orthorhombic ordered Ba0.5Ca0.5TiO3 [Imm2] / PBE / volume 12.9 Å³ per atom
AgLi3H8N4 [I-4] / PBEsol / volume 8.2 Å³ per atom
rock-salt TiN [Fm-3m] / revPBE / volume 9.7 Å³ per atom [experiment: volume 9.51 Å³/atom (diffraction)]
Ag2ZnSnS4 [I-4] / vdW-DF-cx / volume 22.8 Å³ per atom
rock-salt SnTe [Fm-3m] / SevenNet-0 (machine-learned potential) / volume 32.9 Å³ per atom [experiment: volume 31.11 Å³/atom (diffraction)]
tetragonal CuCe2S4 [I4/mmm] / PBEsol / volume 20.1 Å³ per atom
rhombohedral B6N5Sb [R32] / rev-vdW-DF2 / volume 10.8 Å³ per atom
hexagonal Cu2Nb [P6422] / PBE / volume 14.3 Å³ per atom
GeBiSbS4 [I-4m2], at 2 GPa / LDA / volume 22.1 Å³ per atom
orthorhombic Ni2CdLiF7 [Imma] / PBE+U / volume 12.2 Å³ per atom
HgZnTe2 [P3m1] / PBEsol / volume 31.2 Å³ per atom
tetragonal Ag2SrSi2 [I4/mmm], +1% (001) biaxial strain / PBEsol / volume 19.8 Å³ per atom [experiment: unstrained Ag2SrSi2 (I4/mmm): volume 20.11 Å³/atom (diffraction)]